First-principles data

| compound | space group | system | method | remark | result | expt. |
|---|---|---|---|---|---|---|
| AgAuCa2Co2Ge4 | C222 | - | PET-OMat-S (machine-learned potential) | not the ground state | transverse speed of sound in a polycrystal 2.073 km/s; elastic Debye temperature 260.1 K | - |
| S8SnZr3 | C2/m | - | r2SCAN+D3(BJ) | - | volume 22.9 Å³/atom | - |
| L10 CoPt | - | uniaxial [110] strain of -1.2% | DFT (PBEsol) | - | net magnetic moment 1.10 μB/atom | unstrained CoPt (P4/mmm): net moment 1.2 μB/atom |
| GeO4Zn2 | Imma | same cell size and shape as Zn2ZrO4 | DFT (r2SCAN) | - | computed smallest direct gap 1.460 eV | unstrained GeO4Zn2 (R-3): band gap 4.9 eV (300 K) |